According to MS2, the (010) surface of MgCdS2 [Pmmn] (7.9 Å film) has a theoretical band gap Eg of 1.56 eV. According to hybrid DFT (HSE06), a β-sodium gallate(010) slab (thickness t = 3.6 Å) has a theoretical band gap Eg of 3.78 eV. According to PET-MAD-S 1.6 (machine-learned potential), the point defect Hᵢ (q = 0) in Nb₅SiAs₂ [C2/c] (32-site supercell, all Δμ = 0 relative to the elemental phases) has a defect formation energy of 0.16 eV. According to r2SCAN+rVV10, a neutral Nb-on-Te antisite (site 4 of 8) in NbW2MoTe8 [P3m1] (36-atom cell) has a mean outward relaxation of the nearest neighbours around the defect of -0.287 Å and a maximum atomic displacement in the host lattice of 0.290 Å. According to HISS, the (100) surface of Fr2TaOCl5 [I4mm] (3.5 Å film) has a theoretical minimum direct band gap of 4.917 eV. According to DFT (r2SCAN), a Ca₂Pd₃(100) slab [P4/mbm] (thickness t = 14.0 Å) has an average distance from each atom to its closest neighbor of 2.772 Å, a separation of the film's two opposite outermost atomic planes of 13.45 Å and a shortest interatomic distance of 2.620 Å. According to DFT (LDA), a (110) thin film of V₄WRu (thickness ≈ 8 Å, Fe substituted for the outermost Ru) has an E_vac − EF of 4.45 eV. According to hybrid DFT (HSE06), a Sr₂Fe₂OSe₂F₂(100) slab [I4/mmm] (thickness t = 4.0 Å) has an ionisation energy of 5.11 eV. At the DFT-PBEsol level, a NaTl₂CrCl₆(10-10) slab [P-3m1] (thickness t = 11.9 Å) shows a maximum atom-resolved spin moment of 2.711 μ_B. According to DFT (r2SCAN), the point defect O_{F} (5-fold site) in CsAgF₃ [I4/mcm] (doped with 16.7% oxygen) has a mean separation between the doped site and its nearest neighbour (NN) of 1.995 Å and a change in cell volume per atom of -0.282 %. At the DFT-PBEsol level, the point defect Ta_{Mo} in V₂MoAl [P4₂/mmc] (on 1 of 8 sublattice sites) shows a ΔE_sub of 0.44 eV. According to AM05, TaPt₂ [I4/mmm] has an average DOS within approximately ±0.2 eV of the Fermi level of 0.410 states/eV per atom and a Fermi velocity averaged over the Fermi surface of 5.128 10⁵ m/s. At the rev-vdW-DF2 level, Sn₆AsP₂Se₆ [C2/m] shows an average bond length from P to its 6 closest atoms of 2.793 Å and an average bond length from As to its 6 closest atoms of 2.844 Å. According to DFT-PBEsol, NiAu [P4/nmm] has a formation energy per atom of 0.08 eV per atom. At the DFT-PBEsol level, the (110) surface of Heusler ScPd2Al [Fm-3m] (8.9 Å film) shows a surface energy of 1.43 J/m². According to DFT-PBEsol, the point defect Ge_{Al} in FeAl₂B₂ [P4/mbm] (on 1 of 16 sublattice sites) has an a of 5.486 Å, a c-axis lattice parameter of 3.153 Å, an avg. dopant–NN distance (10 neighbors) of 2.381 Å and a change in cell volume per atom of 0.444 %. According to hybrid DFT (HSE06), In₆AlPSb₆ [P1] has a theoretical largest spacing between adjacent energy levels near the Fermi level of 0.686 eV and a theoretical energy gap between occupied and unoccupied states of 0.686 eV. At the DFT-PBEsol level, the point defect Ni_{Co} (next to 6 Co, 2 Ge and 3 Si) in Co₇Ge₃Si [P3m1] (on 1 of 21 sublattice sites) (remark: doubtful) shows a total spin moment per cell of 7.71 μ_B. At the SG4 level, Hg₂Mo₂NiIr₃ [I4mm] shows a theoretical band gap Eg of 0.00 eV. According to HSEsol, the point defect Sn_{Sc} in a sheet of scandium thiophosphate (on 1 of 6 sublattice sites) (remark: doubtful) has an ionisation energy of 6.13 eV. According to v2-sregTM, vanadium substituting for titanium in Ti₃Cr₂Si₃ [P6₃/mcm] (on 1 of 12 sublattice sites) has an average DOS within approximately ±0.4 eV of the Fermi level of 0.794 states/eV per atom. At the DFT (r2SCAN) level, the point defect La_{W} in WAl₅ [P6₃22] (doped with 25% lanthanum) shows an a of 4.904 Å, a c-axis lattice parameter of 9.680 Å, an avg. dopant–NN distance (12 neighbors) of 3.240 Å and a change in cell volume per atom of 11.21 %. At the DFT (r2SCAN) level, the point defect V_{Au} (q = 0) in AuInSb [P3m1] (27 atoms/cell) shows an average DOS within approximately ±0.4 eV of the Fermi level of 0.482 states/eV per atom. According to hybrid DFT (HSE06), the point defect Au_{Pd} (3-fold site) in Sr₂Pd₄As₃ [I-4m2] (on 1 of 20 sublattice sites) has an average DOS within approximately ±0.4 eV of the Fermi level of 0.273 states/eV per atom. According to DFT (r2SCAN), the point defect Sc_{Zr} (site 1 of 2) in a sheet of Zr₄SnSe₁₀ (doped with 25% scandium) has an a of 3.773 Å, a lattice constant b of 32.96 Å, a thickness t measured between outermost atomic centres of 3.612 Å, an avg. dopant–NN distance (6 neighbors) of 2.713 Å and a ΔA_atom/A_atom of -1.710 %. According to rVV10, In3Ga5As7Sb [P1] has a theoretical energy gap between occupied and unoccupied states of 0.000 eV. According to DFT-PBEsol, FeRh₃Al₂ [P4/mmm] has an average DOS within approximately ±0.4 eV of the Fermi level of 0.517 states/eV per atom, a spin polarization ratio near the Fermi energy of -54.01 % and a maximum atom-resolved spin moment of 3.171 μ_B. According to r2SCAN+SOC, a Sr₂CN₂F₂(11-20) slab [P-3m1] (thickness t = 10.0 Å) has a surface energy of 0.62 J/m². According to DFT-PBEsol, the point defect V_{Ni} (q = 0) in Co₅NiAgCu [P2] (32 atoms/cell) has an average DOS within approximately ±0.4 eV of the Fermi level of 1.140 states/eV per atom, a spin polarization ratio near the Fermi energy of -71.12 %, a total spin moment per cell of 35.4 μ_B and a maximum atom-resolved spin moment of 1.783 μ_B. According to HISS, copper(III) oxide [Fdd2] has a theoretical largest spacing between adjacent energy levels near the Fermi level of 2.384 eV and a theoretical energy gap between occupied and unoccupied states of 2.384 eV. According to hybrid DFT (HSE06), LaZn₄ [Cmcm] (remark: doubtful: it includes the strain energy of another functional's geometry) has a formation energy per atom of -0.34 eV per atom. As measured, it has a formation enthalpy of -162 kJ/mol (powder, 298 K, solution calorimetry in liquid tin). According to DFT (r2SCAN), a BaHOBr(010) slab [Pnma] (thickness t = 4.3 Å) has an electron affinity χ of 1.79 eV.